Computed values

MACE-MPA-0 (machine-learned potential) gives TaMo2 in Fmmm (-0.75% biaxial strain in the (001) plane) a volume of 16 Å³/atom.
SevenNet-0 (machine-learned potential) predicts that magnesium zirconate in No. 161 has a volume of 12 Å³/atom.
GGA-PBE gives ordered Ga0.5In1.5O3 in No. 148 a volume of 13 Å³/atom.
GGA-PBEsol gives 211 MAX phase Nb2AlC a volume of 14 Å³/atom.
GGA-PBE predicts that PtNiGeSi in No. 99 (under biaxial strain of +3% in the (010) plane) has a volume of 14 Å³/atom.
SCAN predicts that delta-titanium nitride has a volume of 10 Å³/atom. Experiment gives it a volume of 9.51 Å³/atom (diffraction).
GGA-PBEsol gives layered lithium niobite (under biaxial strain of -0.5% in the (11-20) plane) a volume of 9 Å³/atom. In experiments on unstrained LiNbO2 (P63/mmc), the volume is 9.66 Å³/atom (diffraction).
GGA-PBEsol gives Ni7AuIn4 in No. 10 a volume of 14 Å³/atom.
PET-OMat-S (machine-learned potential) gives lacunar spinel Mo4GaSe8 (under biaxial strain of +0.5% in the (111) plane) a volume of 21 Å³/atom. When unstrained Mo4GaSe8 (F-43m) is measured, the volume is 20.17 Å³/atom (diffraction).
GGA-PBEsol gives ordered Hg0.25Zn0.75Se0.25Te0.75 in No. 156 (under 3 GPa) a volume of 27 Å³/atom.
DFT-LDA predicts that AuGaSSe in P3m1 has a volume of 23 Å³/atom.
SevenNet-l3i5 (machine-learned potential) predicts that TiTa2NbC4 in No. 8 (under biaxial strain of +3% in the (010) plane) has a volume of 11 Å³/atom.